Computed values

FeSi-type RuSi was studied in PET-MAD-S 1.6 (machine-learned potential), where its V/N equals 13.1 Å3/atom. Within PET-OMat-S (machine-learned potential), hexagonal TaSiC$_2$ (space group P6$_3$mc) (P = 9 GPa) is found to have a V/N of 11.9 Å3/atom. Ti4MoN5 (space group R-3m) (+2% biaxial strain in the (0001) plane) was studied in GFN1-xTB (tight binding), where its V/N equals 9.8 Å3/atom. Within PET-OMat-S (machine-learned potential), rhombohedral yttrium scandium indium nitride (Y$_2$Sc$_2$InN$_5$) (space group R3m) ((11-20) biaxial strain, ε = -3%) is found to have a V/N of 12.5 Å3/atom. Within DFT (PBEsol), cubic intermetallic AuNiZn$_2$ (space group Fm-3m) is found to have a V/N of 13.5 Å3/atom. tetragonal ordered Sn$_{0.5}$Ge$_{0.5}$O (space group P4/nmm) ((001) biaxial strain, ε = -1.5%) was studied in rVV10, where its V/N equals 16.5 Å3/atom. monoclinic strontium ruthenium niobium oxide (Sr$_2$RuNbO$_6$) (space group C2/m) (-1% [010] uniaxial strain) was studied in DFT (PBEsol), where its V/N equals 12.3 Å3/atom. Within rev-vdW-DF2, orthorhombic ordered GeS$_{0.5}$Se$_{0.5}$ (space group Pmn2$_1$) is found to have a V/N of 22.2 Å3/atom. hexagonal TiPBr (space group P-6m2) ((0001) biaxial strain, ε = +1.5%) was studied in DFT-LDA, where its V/N equals 21.9 Å3/atom. Within DFT (PBE), orthorhombic ordered Ta$_{0.5}$Nb$_{0.5}$N (space group Imm2) is found to have a V/N of 10.9 Å3/atom. Within DFT (PBE), hexagonal hafnium copper germanide (Hf$_3$Cu$_4$Ge$_2$) (space group P-62m) (+1.2% [11-20] uniaxial strain) is found to have a V/N of 15.8 Å3/atom. Within DFT-LDA, Sn6SSe3Te2 (space group C2/m) is found to have a V/N of 26.8 Å3/atom. Within DFT (PBE), rhombohedral Rb$_2$K$_2$PCl (space group R-3m) is found to have a V/N of 42.8 Å3/atom. When GaN (P63mc) is measured, the volume is 11.52 Å³/atom (diffraction). wurtzite GaN was studied in PET-MAD-S 1.6 (machine-learned potential), where its V/N equals 11.4 Å3/atom. As measured, PtSe2 (P-3m1) has a volume of 20.18 Å³/atom (diffraction). CdI2-type PtSe$_2$ was studied in DFT-LDA, where its V/N equals 19.2 Å3/atom. rhombohedral ordered Al$_{0.5}$In$_{0.5}$N (space group R-3m) was studied in DFT (PBE), where its V/N equals 10.7 Å3/atom. cubic intermetallic LiAg$_3$ (space group Pm-3m) was studied in r2SCAN+D3(BJ)-ATM, where its V/N equals 16.2 Å3/atom. hexagonal zirconium ruthenium carbide (ZrRuC) (space group P-62m) was studied in PET-OMat-S (machine-learned potential), where its V/N equals 12.8 Å3/atom. In the lab, unstrained Si3N4 (P63/m) shows a volume of 10.42 Å³/atom (diffraction). willemite-II Si$_3$N$_4$ (space group I-43d) ((111) biaxial strain, ε = -1.5%) was studied in SevenNet-0 (machine-learned potential), where its V/N equals 9.5 Å3/atom. Within SevenNet-l3i5 (machine-learned potential), ZrMoPd6 (space group Pmm2) is found to have a V/N of 16.0 Å3/atom. Within PET-OMat-S+D3(BJ) (machine-learned potential), monoclinic ordered Ge$_{0.25}$Si$_{0.75}$O$_2$ (space group C2) is found to have a V/N of 14.0 Å3/atom. Within DFT (PBE), monoclinic yttrium lutetium tantalum oxide (YLuTa$_2$O$_8$) (space group C2) ((001) biaxial strain, ε = -1.2%) is found to have a V/N of 12.2 Å3/atom. Within DFT (PBEsol), 2H-CaGe$_2$ is found to have a V/N of 23.1 Å3/atom. In experiments on LaIrSi3 (I4mm), the volume is 18.04 Å³/atom (diffraction). Within DFT-LDA, tetragonal lanthanum iridium silicide (LaIrSi$_3$) (space group I4mm) is found to have a V/N of 17.5 Å3/atom.